{"formula": "Ag2Se (silver selenide)", "sg": "Fm-3m", "xc": "r2SCAN", "volume [Å³ per atom]": 22, "measured": "Ag2Se (P212121): volume 19.80 Å³/atom (diffraction)"}
{"formula": "ordered Al0.5Ga0.5N", "sg": "P3m1", "xc": "PET-MAD-S 1.6 (machine-learned potential)", "volume [Å³ per atom]": 11}
{"formula": "cubic strontium titanate", "xc": "LDA", "volume [Å³ per atom]": 12, "measured": "volume 11.85 Å³/atom (diffraction)"}
{"formula": "ordered Ge0.625Sn0.375", "sg": "P3m1", "xc": "BLYP+SOC", "volume [Å³ per atom]": 31}
{"formula": "Sn4Co4GdGe2", "sg": "Fmm2", "xc": "PBE+U", "volume [Å³ per atom]": 18}
{"formula": "InGa3N4", "sg": "Pm", "case": "-1% uniaxial strain along [010]", "xc": "PET-OMAD-S (machine-learned potential)", "volume [Å³ per atom]": 12}
{"formula": "Si3C2", "sg": "Cm", "case": "+1.6% uniaxial strain along [010]", "xc": "PBE", "volume [Å³ per atom]": 12}
{"formula": "Ta3Co8Al", "sg": "R3m", "xc": "EAM (force field)", "volume [Å³ per atom]": 13}
{"formula": "ZrVCSn", "sg": "P3m1", "xc": "PET-OMat-S (machine-learned potential)", "volume [Å³ per atom]": 20}
{"formula": "ordered Si0.5Ge0.5", "sg": "R3m", "xc": "PBEsol", "volume [Å³ per atom]": 21}
{"formula": "RbCuVN2", "sg": "P-4m2", "xc": "PBE", "volume [Å³ per atom]": 17}
{"formula": "Al5P3Sb2", "sg": "R3m", "xc": "r2SCAN", "volume [Å³ per atom]": 24}